Calculated properties

Within DFT-r2SCAN, tetragonal Mn$_2$Al in I4/mcm, no. 140 (remark: not the ground state; doubtful) is found to have a calculated band gap of 0.00 eV.
In2AlP2N in P3m1 was studied in TASK (remark: doubtful: so small a gap may close between the k-points), where its calculated band gap equals 0.07 eV.
Experimentally, SrS (Fm-3m) has a band gap of 4.32 eV (an indirect gap, at an unstated temperature). Within sX-LDA, rhombohedral SrS (strontium sulphide) in R3m, no. 160 is found to have a calculated band gap of 3.04 eV.
As measured, NbAl3 (phase not stated) has a band gap of 0 eV (metallic, no gap). D022 niobium trialuminide in I4/mmm, no. 139 was studied in HSEsol, where its calculated band gap equals 0.00 eV.
orthorhombic cesium lead tribromide in Pnma, no. 62 (uniaxial ε_[100] = +2.4%, ε$_⊥$ = 0) was studied in r2SCANh+SOC, where its calculated band gap equals 3.32 eV.
magnesium aluminum oxide spinel in Fd-3m, no. 227 (uniaxial ε_[110] = +2%, ε$_⊥$ = 0) was studied in DFT-r2SCAN, where its calculated band gap equals 5.91 eV.
tetragonal Zn$_4$SSe$_2$Te in I-42m, no. 121 (uniaxially strained by -3% along [001]) was studied in r2SCAN0+SOC, where its calculated band gap equals 3.23 eV.
tetragonal MgCd$_4$Se$_5$ in I-4, no. 82 was studied in DFT-r2SCAN, where its calculated band gap equals 1.47 eV.
Within DFT (LDA), Nb2RuMo in Pmmm is found to have a calculated band gap of 0.00 eV.
HgMgC4N4S4 in I-4 was studied in DFT-HSE06, where its calculated band gap equals 3.61 eV.
Ta2MoSi2 in P4/mbm was studied in vdW-DF-C09, where its calculated band gap equals 0.00 eV.
SnZrCl6 in R-3 was studied in DFT-HSE06, where its calculated band gap equals 3.17 eV.
CuGa2AsS2 in I-4m2 was studied in DFT-HSE06, where its calculated band gap equals 1.20 eV.
Within DFT-HSE06, monoclinic CsLi$_2$Cl$_2$I in P2$_1$/m, no. 11 is found to have a calculated band gap of 5.81 eV.
ZnAlGaSe3Te in P1 was studied in HSE12, where its calculated band gap equals 2.87 eV.
Within HISS, rhombohedral SrCdSn$_2$O$_6$ in R3, no. 146 is found to have a calculated band gap of 4.20 eV.
Within DFT-HSE06, Cs5CuAs2 in R-3m is found to have a calculated band gap of 1.39 eV.
monoclinic La$_3$NOS$_2$ in C2/m, no. 12 (shear strain of +0.75% between the [100] and [010] directions) was studied in r2SCAN+D4, where its calculated band gap equals 2.28 eV.
Within DFT (LDA), triclinic Na$_2$HgCl$_3$I in P1, no. 1 (constrained to the Ag$_2$HgCl$_3$I lattice) is found to have a calculated band gap of 2.05 eV.
As measured, ZnS (P63mc) has a band gap of 3.91 eV (2H, 2 K, gap at Gamma). hexagonal zinc(II) sulfide was studied in GW (G0W0 from PBE), where its calculated band gap equals 3.41 eV.
Rb2NaAsCl6 in Fm-3m, #225 was studied in DFT-r2SCAN, where its calculated band gap equals 3.39 eV.
trigonal CsRbCd$_2$P$_2$ in P-3m1, no. 164 (constrained to the CsKCd$_2$P$_2$ lattice) was studied in DFT-HSE06, where its calculated band gap equals 1.00 eV.
Within r2SCAN+rVV10, trigonal PdNi$_2$InSb in P3m1, no. 156 (pressurized to 5 GPa) is found to have a calculated band gap of 0.00 eV.
Within HISS+SOC, Li2GeI4 in C2/m (on the lattice of Li2SnI4) is found to have a calculated band gap of 2.98 eV.
Within SCAN0, trigonal ScTlSnBr$_6$ in P312, no. 149 is found to have a calculated band gap of 4.46 eV.
tetragonal LuTiGa in P4/nmm, no. 129 was studied in DFT-HSE06, where its calculated band gap equals 0.00 eV.
Within DFT-HSE06, YNi2Al in P4/mmm is found to have a calculated band gap of 0.00 eV.
Within DFT-PBEsol, cubic Mo$_6$CuAl in Pm-3, no. 200 is found to have a calculated band gap of 0.00 eV.
Within PBEsol+DMFT, Ti2Al3 in C2/m is found to have a calculated band gap of 0.00 eV.
tetragonal CaMgW$_2$O$_8$ in I-4, no. 82 was studied in DD-RSH-CAM, where its calculated band gap equals 6.58 eV.
Experiment gives ZnTe (P63mc) a band gap of 2.3 eV (nanostructure, micro-photoluminescence of single nanowires at room temperature). Within GW (G0W0 from r2SCAN), hexagonal zinc telluride in P6$_3$mc, no. 186 (shear strain of +2.25% between the [0001] and [1-100] directions) is found to have a calculated band gap of 2.50 eV.
Pb4Se3S in Cm was studied in DFT-HSE06, where its calculated band gap equals 1.44 eV.